Calculated properties

According to PBE+D3(BJ), Bi₃SbSe₆ (R-3m, #166) has a bulk modulus B of 39 GPa.
At the PBE level, SrPbTiSnO₆ (F-43m, #216) shows a theoretical lowest direct band-gap energy E_dir of 2.906 eV.
According to MEAM (force field), Mo (at p = 10 GPa) has a volume of 15 Å3/atom. In the lab, Mo (Im-3m) at ambient pressure shows a volume of 15.57 Å³/atom (diffraction).
At the r²SCAN level, HgIn2Te4 (Ama2) shows a formation energy from the elements of -0.4 eV/atom.
At the WC level, NaO (P42/mmc) shows a theoretical electronic band gap of 0.0 eV.
According to PBEsol, Ba₃SrSi₈ (Cmmm, #65) (under biaxial strain of +0.8% in the (001) plane) has an a of 8.395 angstrom, a unit cell dimension b of 9.892 angstrom, a lattice constant c of 6.983 angstrom, a volumetric mass density of 4.148 g/cc, an average nearest-neighbor distance ⟨dNN⟩ of 2.706 angstrom and a shortest center-to-vertex distance in the Sr coordination polyhedron of 3.347 angstrom.
According to r²SCAN, cubic CdSe (F-43m, #216) (remark: without LO-TO splitting) has a maximum zone-center phonon frequency (no LO-TO splitting) of 163 cm-1. In experiments on it, the zone-centre TO phonon is 169 cm⁻¹ (zincblende, 300 K).
According to HSE06@PBE, Ga₅P₄Sb (I-4, #82) has a theoretical lowest direct band-gap energy E_dir of 2.237 eV.
At the PBE level, ZrHf₂MoSi₈ (C222, #21) shows a DOS within ~0.4 eV of EF of 0.311 states/eV per atom.
According to PBEsol, Al₃BAs₄ (Cm, #8) has an electron band mass of 0.14 m0.
According to PBEsol, Co₃Pd (C2/m, #12) (under biaxial strain of +1.5% in the (001) plane) has a largest Co–ligand distance in the first coordination shell of 2.770 angstrom.
According to PET-MAD-S 1.6 (machine-learned potential), In₂BPSb₂ (C2/m, #12) (remark: without LO-TO splitting) has a maximum zone-center phonon frequency (no LO-TO splitting) of 1021 cm-1.
According to revPBE, MnSe (P63/mmc) (remark: not the ground state; doubtful: it relaxed to a cell whose proportions differ from the given one's by over 8%) has a wavenumber of the lowest-lying optical phonon at the Brillouin zone centre (negative if imaginary) of 92.60 cm-1.
According to PET-OMat-S (machine-learned potential), TiW (Cmmm, #65) (under biaxial strain of +2% in the (001) plane) has a volume of 16 Å3/atom.
According to r²SCAN, BaAgMn₂F₇ (Imma, #74) has a maximum local spin moment of 4.620 μ_B.
According to PET-OMat-S+D3(BJ) (machine-learned potential), Sb4Se3Te3 (P-1) has a wavenumber of the lowest-lying optical phonon at the Brillouin zone centre (negative if imaginary) of 36.02 cm-1.
According to PBE, cubic perovskite SrHfO₃ (+1.6% [110] uniaxial strain, lateral dimensions fixed) has a theoretical lowest direct band-gap energy E_dir of 3.978 eV. Experimentally, SrHfO3 (Pnma) has a band gap of 6.1 eV (film, spectroscopic ellipsometry).
At the PBEsol level, Hf₆NiSb₂ (P-62m, #189) (under biaxial strain of -1% in the (0001) plane) (remark: doubtful) shows a strain energy per atom of 2.961 meV per atom.
According to WC, AuAg₂Pd₃ (Amm2, #38) has a volume of 16 Å3/atom.
At the SevenNet-0 (machine-learned potential) level, ScAl₃O₆ (R32, #155) (ordered, space group R32, 50% unlike pairs) shows a modulus of rigidity (Hill average) of 105.1 GPa, a Young's modulus (Voigt–Reuss–Hill average) of 270.9 GPa, a highest zone-center phonon frequency of the computed cell of 756.9 cm-1, a ΔE relative to the R3 configuration of 32.82 meV per atom, a Hill-averaged Poisson ratio of 0.289 and a longitudinal acoustic velocity (polycrystalline average) of 9.581 km/s.
At the PBEsol level, Ca2FeMoBi4 (P-4m2) (at 3 GPa) shows a DOS within ~0.2 eV of EF of 0.671 states/eV per atom, an electron spin polarization in an energy window around EF of -16.95 % and a maximum local spin moment of 2.557 μ_B.
According to PET-OMAD-S (machine-learned potential), IrAl3 (Pm-3m) has a volume of 14 Å3/atom.
According to PET-OMat-S (machine-learned potential), ZrSi₂N₄ (Pm, #6) (-2.4% strain applied along the [010] axis) has a strain energy per atom of 7.742 meV per atom and a uniaxial tensile stress (negative in compression) of -8.373 GPa.
According to LDA, Mn₂PBr (P3m1, #156) (remark: doubtful: the cell isn't fully relaxed) has a net spin moment of 0.1 μB per atom.